DFT results

We ran PBEsol on LiGe [Immm] and found that its average volume per atom is 19.1 A^3/atom. In the lab, LiGe (I41/a) shows a volume of 17.23 Å³/atom (293 K, diffraction).
When SrSc2HfO6 [Imm2] (ε_biax = -1.5% in the (001) plane) is calculated with MACE-MPA-0+D3(BJ) (machine-learned potential), the average volume per atom is 12.5 A^3/atom.
We ran r2SCAN on AgAu2Bi [F-43m] and found that its average volume per atom is 20.6 A^3/atom.
We ran PBE on TaNbN2 [Pmm2] and found that its average volume per atom is 11.0 A^3/atom.
We ran LDA on cubic potassium cadmium fluoride [Pm-3m] and found that its average volume per atom is 15.9 A^3/atom. As measured, KCdF3 (Pnma) has a volume of 16.13 Å³/atom (diffraction).
We ran RPBE on Sc2LaAlO6 [R3] and found that its average volume per atom is 12.6 A^3/atom.
When SrNi2Ge2 [I4/mmm] ([001] axis strained uniaxially by +1%) is calculated with PET-OMat-S (machine-learned potential), the average volume per atom is 18.2 A^3/atom.
We ran MACE-MPA-0 (machine-learned potential) on Bi2RuFeO6 [R3] (-1.2% biaxial strain in the (0001) plane) and found that its average volume per atom is 12.9 A^3/atom.
When Cu2CaO2 [I4_1/amd] is calculated with MACE-MPA-0 (machine-learned potential), the average volume per atom is 13.6 A^3/atom.
When Cd2SSe [R3m] (ε_biax = +1% in the (0001) plane) is calculated with Stillinger-Weber (force field), the average volume per atom is 26.6 A^3/atom.
We ran PBE on Cs2SrSnCl6 [P4/mmm] and found that its average volume per atom is 36.7 A^3/atom.
When LaMgSi [I41md] is calculated with PBE, the average volume per atom is 25.8 A^3/atom.
When LiCd5O3F5 [R3m] is calculated with PBEsol, the average volume per atom is 14.9 A^3/atom.
When LaBiAl2O6 [P4_2/mcm] (ε_biax = -3% in the (001) plane) is calculated with r2SCAN+D3(BJ), the average volume per atom is 10.3 A^3/atom.
When Ga4Sb3As [P-43m] is calculated with SevenNet-l3i5 (machine-learned potential), the average volume per atom is 28.0 A^3/atom.
We ran LDA on InGaNSb [P3m1] and found that its average volume per atom is 19.7 A^3/atom.
We ran MACE-MPA-0 (machine-learned potential) on TiCoCu2 [P4mm] and found that its average volume per atom is 12.7 A^3/atom.
We ran r2SCAN on D023 hafnium trialuminide and found that its average volume per atom is 16.8 A^3/atom.
We ran GFN1-xTB (tight binding) on InGa2P3 [C2221] and found that its average volume per atom is 23.4 A^3/atom.
We ran PET-OMAD-S (machine-learned potential) on Hf2Ti3VN6 [Cm] ([001] axis strained uniaxially by +1.5%) and found that its average volume per atom is 10.0 A^3/atom.
We ran MACE-MPA-0 (machine-learned potential) on Ca2OsH6 [Fm-3m] (ε_biax = -1% in the (110) plane) and found that its average volume per atom is 10.5 A^3/atom.
When Ga3P2As [P-4m2] is calculated with PET-OMAD-S (machine-learned potential), the average volume per atom is 20.9 A^3/atom.
When Mg4GeSiO8 [P3m1] (ε_biax = +1.5% in the (0001) plane) is calculated with rigid-ion Morse (force field), the average volume per atom is 11.4 A^3/atom.
When Fe4Co5Ni [P4/mmm] ([100] axis strained uniaxially by -3%) is calculated with r2SCAN, the average volume per atom is 11.2 A^3/atom.
We ran LDA on Pt2SSe3 [Cm] (ε_biax = -0.8% in the (100) plane) and found that its average volume per atom is 18.8 A^3/atom.
We ran MACE-MPA-0 (machine-learned potential) on LiAgTa2O6 [R3] (-2% biaxial strain in the (0001) plane) and found that its average volume per atom is 11.6 A^3/atom.
We ran PBEsol on Nb4AlTe8 [F-43m] (ε_biax = -1.5% in the (111) plane) and found that its average volume per atom is 25.8 A^3/atom.
When Al3NP2 [P3m1] (ε_biax = +1.5% in the (0001) plane) is calculated with LDA, the average volume per atom is 16.9 A^3/atom.
When GaCBr [P-3m1] is calculated with LDA, the average volume per atom is 16.2 A^3/atom.
We ran r2SCAN on Ca2TiSnO6 [P4/mmm] and found that its average volume per atom is 12.2 A^3/atom.
When FeCo2NiB4 [Pm] is calculated with LDA, the average volume per atom is 7.4 A^3/atom.
When BaSrBiCl [P4/mmm] is calculated with PET-OMat-S (machine-learned potential), the average volume per atom is 39.2 A^3/atom.